DFT results

We ran r²SCAN on SrBi2O6 in P-31m and found that its unit-cell edge length a is 5.571 angstrom, its unit cell dimension c is 5.366 angstrom, its density is 6.925 g/cm3, its nearest-neighbor distance averaged over all atoms is 2.163 angstrom and its mean separation ⟨d⟩ between bismuth and its 6 closest neighbors is 2.113 angstrom. When it is measured, a = 5.541, c = 5.34 Å (diffraction).
When Ba10CaLa in I4/mmm is calculated with revTPSS (remark: doubtful: it includes the strain energy of another functional's geometry), the ΔEf is 0.06 eV atom⁻¹.
When Mg2CdZnSe4 in P-42m is calculated with r2SCAN+D3(BJ)-ATM, the lowest zone-center optical phonon frequency (negative if imaginary) is 54.03 1/cm, the average high-frequency dielectric constant is 5.214, the isotropically averaged refractive index n(λ → ∞) is 2.283 and the linear birefringence (e-ray index minus o-ray index) is -0.029.
We ran PBEsol on BeZn2Se3 in Imm2 (remark: without LO-TO splitting) and found that its highest-frequency Γ mode without LO–TO splitting is 493 1/cm. In the lab, BeZn2Se3 (alloy, F-43m) shows a highest zone-centre phonon of 466 cm⁻¹ (Raman backscattering).
We ran r²SCAN on NbWSiC3 in P3m1 ((10-10) plane strained biaxially by -0.8%) and found that its mean atomic volume is 12.3 Å³/atom.
We ran PBEsol on Na2HfWO6 in R-3 (remark: without LO-TO splitting) and found that its highest-frequency Γ mode without LO–TO splitting is 922 1/cm.
We ran PBEsol on Ba2Y2Ag2SeS5 in Cm and found that its lowest zone-center optical phonon frequency (negative if imaginary) is 20.40 1/cm.
We ran RPA@r2SCAN on PbPo (lead polonide) in F-43m and found that its ΔEf is -0.02 eV atom⁻¹.
We ran PBEsol on cinnabar-type mercuric selenide and found that its density is 9.170 g/cm3, its nearest-neighbor distance averaged over all atoms is 2.538 angstrom, its unit-cell edge length a is 4.258 angstrom, its unit cell dimension c is 9.672 angstrom and its average Se-site bond length (2 nearest neighbors) is 2.538 angstrom. When HgSe (F-43m) is measured, the density is 8.25 g/cm³ (300 K).
When MgYZn4 in P6/mmm is calculated with PBEsol, the density of electronic states g(E) within roughly 0.2 eV on either side of the Fermi level is 0.459 states/eV per atom, the G_VRH is 37.25 GPa, the Hill-averaged Young's modulus is 95.31 GPa, the second-order elastic constant C11 is 146.2 GPa, the second-order elastic constant C12 is 34.00 GPa and the second-order elastic constant C13 is 57.85 GPa.
We ran SCAN on In5P3As2 in Imm2 and found that its calculated bandgap is 0.42 eV. In the lab, In5P3As2 (alloy, F-43m) shows a band gap of 0.93 eV (film, 4 K, photoluminescence).
When Ag2Ga2GeO6 in C2/m (external pressure of 9 GPa) is calculated with HSE06, the calculated bandgap is 2.63 eV.
We ran r²SCAN on MgY4Ga3 in P4/mmm and found that its unit-cell edge length a is 5.102 angstrom, its unit cell dimension c is 7.236 angstrom, its density is 5.194 g/cm3 and its nearest-neighbor distance averaged over all atoms is 3.112 angstrom.
When BiBr3 (bismuth tribromide) in C2/m (+1% (001) biaxial strain, out-of-plane dimension fixed) is calculated with rVV10, the energy relative to the unstrained structure is 0.705 meV per atom and the mean in-plane stress σ∥ (positive = tensile) is 0.304 GPa.
When WPt in Pmma is calculated with HSE06, the density of electronic states g(E) within roughly 0.4 eV on either side of the Fermi level is 0.409 states/eV per atom, the G_VRH is 172.7 GPa, the Hill-averaged Young's modulus is 441.6 GPa, the highest phonon frequency at q = 0 for the cell used in the calculation is 193.9 1/cm, the VRH Poisson's ratio is 0.279 and the aggregate compressional wave velocity VP is 5.198 km s⁻¹.
When BaRu2GeP in I4mm is calculated with r²SCAN, the electron-phonon resistivity at 300 K is 23.0 μΩ·cm.
When Rb2HfCl2I4 in C2/m is calculated with PBEsol, the mean atomic volume is 36.7 Å³/atom.
When BaRhIrAl2 in I-4m2 (at the lattice parameters of BaRhIrSn2) is calculated with PBEsol (remark: doubtful), the ωp ∥ c is 2.282 eV and the ρλ along the c-axis is 34.12 10⁻¹⁶ Ω m².
We ran EAM (force field) on delta-Al3Ni2 in P-3m1 and found that its lowest zone-center optical phonon frequency (negative if imaginary) is 179.1 1/cm.
When ZrRuRhGa in F-43m is calculated with r²SCAN (remark: doubtful), the dimensionless electron–phonon coupling λel-ph is 0.035 and the electron mean free path λ (300 K) is 67.44 nm.
We ran PBEsol on Fr2LiScBr2Cl4 in I4/mmm and found that its bulk elastic modulus is 22 GPa.
We ran r2SCAN+rVV10 on Ag2NiSi in P6_3/mmc and found that its mean atomic volume is 15.0 Å³/atom.
We ran optB88-vdW on MgAgCl3 in P-31m ((11-20) plane strained biaxially by +2.4%) and found that its calculated direct gap Eg,dir is 3.090 eV.
We ran HSE06 on MoN in P63/mmc (-2.4% biaxial strain in the (11-20) plane) and found that its mean atomic volume is 9.5 Å³/atom. In the lab, unstrained MoN (P63mc) shows a volume of 10.01 Å³/atom (diffraction).